Ag3Ni3Mo2 (Pm, #6) by PET-OMat-S (machine-learned potential) (remark: without LO-TO splitting) → highest phonon wavenumber at q = 0 (without LO–TO splitting) 232 cm-1
PbCdLi2 (Fm-3m, #225) by MACE-MPA-0 (machine-learned potential) (remark: without LO-TO splitting) → highest phonon wavenumber at q = 0 (without LO–TO splitting) 262 cm-1
NaLiAl2O4 (C2/m), +1.2% shear strain between [001] and [010] by DFT (PBEsol) (remark: without LO-TO splitting) → highest phonon wavenumber at q = 0 (without LO–TO splitting) 688 cm-1
TaTiN2 (P-3m1, #164) by r2SCAN meta-GGA (remark: without LO-TO splitting) → highest phonon wavenumber at q = 0 (without LO–TO splitting) 513 cm-1
Sc2LuLaO6 (I-42m, #121) by MACE-MPA-0 (machine-learned potential) (remark: without LO-TO splitting) → highest phonon wavenumber at q = 0 (without LO–TO splitting) 760 cm-1
In2Sc4YN7 (Cm, #8) by MACE-MPA-0+D3(BJ) (machine-learned potential) (remark: without LO-TO splitting) → highest phonon wavenumber at q = 0 (without LO–TO splitting) 598 cm-1
CaCl2-type CaBr2 (Pnnm, #58), biaxially strained by +2.4% in the (100) plane, cell otherwise fixed by vdW-DF-cx (remark: without LO-TO splitting) → highest phonon wavenumber at q = 0 (without LO–TO splitting) 201 cm-1
SrBaNI (R3m, #160) by DFT (PBEsol) (remark: without LO-TO splitting) → highest phonon wavenumber at q = 0 (without LO–TO splitting) 346 cm-1
B1 NaCl by DFT (PBEsol) (remark: without LO-TO splitting) → highest phonon wavenumber at q = 0 (without LO–TO splitting) 169 cm-1 [experiment: NaCl (Fm-3m): highest zone-centre phonon 164 cm⁻¹ (film, far-infrared transmission)]
zinc-blende GaAs (F-43m, #216), (001) biaxial strain, ε = -1% by MACE-MPA-0 (machine-learned potential) (remark: without LO-TO splitting) → highest phonon wavenumber at q = 0 (without LO–TO splitting) 251 cm-1 [experiment: unstrained GaAs (F-43m): highest zone-centre phonon 269 cm⁻¹ (far-infrared ellipsometry)]
WTaCN (R3m, #160) by SevenNet-0 (machine-learned potential) (remark: without LO-TO splitting) → highest phonon wavenumber at q = 0 (without LO–TO splitting) 584 cm-1
Al4P2AsSb (Pmm2) by SevenNet-l3i5 (machine-learned potential) (remark: without LO-TO splitting) → highest phonon wavenumber at q = 0 (without LO–TO splitting) 375 cm-1
AlTi (Cmmm, #65) by DFT (PBEsol) (remark: doubtful: it relaxed to a cell whose proportions differ from the given one's by over 8%; without LO-TO splitting) → highest phonon wavenumber at q = 0 (without LO–TO splitting) 309 cm-1
ZrGeSiN4 (Cm, #8) by DFT (PBEsol) (remark: without LO-TO splitting) → highest phonon wavenumber at q = 0 (without LO–TO splitting) 953 cm-1
ordered Cd0.5Hg0.5Se0.5Te0.5 (P3m1, #156), under uniaxial strain of -1.5% in the [0001] direction, other dimensions fixed by DFT (PBEsol) (remark: without LO-TO splitting) → highest phonon wavenumber at q = 0 (without LO–TO splitting) 166 cm-1
RhCd2 (P4/mmm), +0.8% biaxial strain in the (001) plane by DFT (PBEsol) (remark: without LO-TO splitting) → highest phonon wavenumber at q = 0 (without LO–TO splitting) 224 cm-1